{"formula": "hexagonal YCuSi", "sg": "P6₃/mmc", "case": "(112̄0) surface, 8.2 Å thick film", "xc": "r²SCAN", "mean NN distance [Å]": 2.514, "slab thickness d between the centres of the outermost atoms [Å]": 6.126, "shortest interatomic distance [Å]": 2.321}
{"formula": "orthorhombic ordered Hg₀.₅Zn₀.₅S", "sg": "Pmc2₁", "xc": "SevenNet-l3i5 (machine-learned potential)", "Voigt–Reuss–Hill shear modulus [GPa]": 19.47, "isotropic Young's modulus in the Voigt–Reuss–Hill (VRH) scheme [GPa]": 52.35, "νH": 0.344, "longitudinal sound velocity vl (polycrystalline) [km s⁻¹]": 3.743, "polycrystalline transverse sound velocity [km s⁻¹]": 1.823, "Debye temperature from elastic wave velocities [K]": 213.2}
{"formula": "famatinite-type Cu₃AsSe₄", "xc": "PBEsol", "near-Fermi-level density of states (DOS, window half-width ≈ 0.4 eV) [states/eV per atom]": 0.398}
{"formula": "orthorhombic GaTaO₄", "sg": "Pnc2", "case": "(1 1 0) surface, 8.5 Å thick film", "xc": "LAK", "calculated bandgap energy [eV]": 4.07, "observed": "bulk GaTaO4 (P2/c): band gap = 4.61 eV (powder, diffuse reflectance)"}
{"formula": "cubic SrLaAuIn", "sg": "F4̄3m", "case": "La_In⁰, 32-atom host supercell, chemical potentials taken from the elemental phases", "xc": "r2SCAN+SOC", "remark": "doubtful: it includes the strain energy of another functional's geometry", "E_form [eV]": 2.03}
{"formula": "Pd2In3", "sg": "P-3m1", "case": "Tl substituting for In (11-fold site), 1 in 27", "xc": "PBEsol", "near-Fermi-level density of states (DOS, window half-width ≈ 0.4 eV) [states/eV per atom]": 0.272}
{"formula": "trigonal LaGeI", "sg": "P3̄m1", "case": "atomically thin sheet, thickness of 2 layers", "xc": "HSE06+D3(BJ)", "remark": "doubtful", "workfunction [eV]": 4.18}
{"formula": "orthorhombic SrSnS₂", "sg": "Pmn2₁", "case": "(1 0 0) surface, 10.4 Å thick film", "xc": "HISS", "remark": "doubtful: it includes the strain energy of another functional's geometry", "γ_surf [J/m2]": 0.58}
{"formula": "triclinic InGa₇Se₅S₃", "sg": "P1", "case": "Br_S (site 3 of 3), substitution level 1/6", "xc": "PBEsol+D3", "remark": "doubtful: the moment doesn't fit the electron count, so bands are partly filled on this k-mesh", "total spin moment ms of the cell [μ_B]": 0.778, "largest on-site spin moment [μ_B]": 0.070}
{"formula": "rhombohedral Ba₂Mg₃Al", "sg": "R3̄m", "case": "Ba_Mg⁰, 24-atom simulation cell", "xc": "SCAN+rVV10", "near-Fermi-level density of states (DOS, window half-width ≈ 0.4 eV) [states/eV per atom]": 0.753}
{"formula": "tetragonal In₉SnBi₂", "sg": "P4/mmm", "case": "In_Bi⁰, 24-atom host supercell, chemical potentials taken from the elemental phases", "xc": "AM05", "remark": "doubtful: it includes the strain energy of another functional's geometry", "E_form [eV]": 0.08}
{"formula": "monoclinic HfTiMo₂N₄", "sg": "C2/m", "xc": "PBEsol", "lowest optical phonon frequency at Γ (imaginary shown as negative) [cm⁻¹]": 120.0}